First-principles data

DFT-PBEsol run on HfSiO4 in Cmmm finished: static dielectric constant = 21.8; vs observed: HfSiO4 (I41/amd): static permittivity 9.71 (powder, LCR meter at 1 MHz)
MVS run on Ag2ScGaS4 in I-42m (remark: doubtful) finished: hole effective mass (harmonic mean over directions) = 1.306 m_e
DFT (r2SCAN) run on SrPb₄Se₄S in Immm, (100)-plane biaxial strain: -3%, cell clamped out of plane finished: calculated direct band gap = 0.982 eV
r²SCAN+rVV10 run on C₁₈H₁₆S₂ in P2₁/c, external pressure of 3 GPa finished: CBM effective mass = 2.25 m_e